Within r2SCAN meta-GGA, HgZnSTe (space group R3m) (at 8 GPa) is found to have a volume of 24.2 Å³/atom.
Hg2ZnTe3 (space group I-4m2, No. 119) was studied in Stillinger-Weber (force field), where its volume equals 31.8 Å³/atom.
LaTa3O9 (space group C2/m, No. 12) (+1.6% uniaxial deformation along [001]) was studied in GGA-PBEsol, where its volume equals 14.1 Å³/atom. When unstrained LaTa3O9 (Pnma) is measured, the volume is 12.11 Å³/atom (diffraction).
Within GGA-PBEsol, Hf3Mo3C2N4 (space group P-3m1, No. 164) is found to have a volume of 11.2 Å³/atom.
MnBi (space group P6_3/mmc, No. 194) was studied in GGA-PBE, where its volume equals 23.8 Å³/atom.
Within rev-vdW-DF2, BN (space group Fmm2, No. 42) is found to have a volume of 8.9 Å³/atom. In experiments on BN (F-43m), the volume is 5.91 Å³/atom (diffraction).
Within MACE-MPA-0 (machine-learned potential), WCo5 (space group Pmmm, No. 47) is found to have a volume of 11.6 Å³/atom.
Within SevenNet-0 (machine-learned potential), InCrCN (space group P4/mmm) is found to have a volume of 11.7 Å³/atom.